r²SCAN+rVV10 gives tetragonal AgInSe₂ a ΔEf of -0.50 eV per atom. Measurements on it find a formation enthalpy of -241.8 kJ/mol, or -0.6265 eV/atom.
r2SCAN meta-GGA predicts that a self-trapped hole (STH) in carlfriesite (CaTe₃O₈) has a self-trapping energy EST of 0.41 eV, a height of the level above the top of the valence band of 1.27 eV and a structural distortion energy ΔE_dist of 0.86 eV.
r²SCAN+rVV10 predicts that the neutral sulfur vacancy in orthorhombic InSbS₃ in No. 62 (Wyckoff 4c, x = 0.31, y = 0.25, z = 0.21, sulfur-rich) has an E_f of 2.06 eV.
r²SCAN with HSE06 band edges gives neodymium at the strontium position in tetragonal Sr₂RhTaO₆ in No. 87 (in the growth environment that most promotes this defect) (remark: further charges may be stable) a defect formation energy at mid-gap of 0.55 eV.
r2SCAN meta-GGA predicts that triclinic BaCoS₂ in No. 2 has a mean atomic volume of 23.1 Å^3/atom. In experiments on BaCoS2 (Cmme), the volume is 23.37 Å³/atom (diffraction).
HSE06 hybrid DFT gives a complex of carbon at the oxygen position and carbon at the oxygen position in low quartz (SiO₂) an E_bind for Fermi level in the middle of the gap (energy cost of separating the pair) of 4.72 eV and an E_bind for neutral defects (energy cost of separating the pair) of 4.72 eV.
r²SCAN with HSE06 band edges gives the oxygen vacancy in orthorhombic Y₃AlO₆ in No. 36 (site multiplicity 8, Wyckoff letter b, coordinates 0.16, 0.02, 0.27) a FWHM at 300 K of the luminescence from hole capture by a centre of charge +1 of 0.64 eV.
HSE06 hybrid DFT predicts that indium at the cadmium position in orthorhombic Cu₂CdGeS₄ has a (+/0) level relative to the valence band maximum of 1.62 eV, a (+/0) level's depth below the conduction band minimum of 0.05 eV, a (0/-) level relative to the valence band maximum of 1.66 eV and a (0/-) level's depth below the conduction band minimum of 0.02 eV.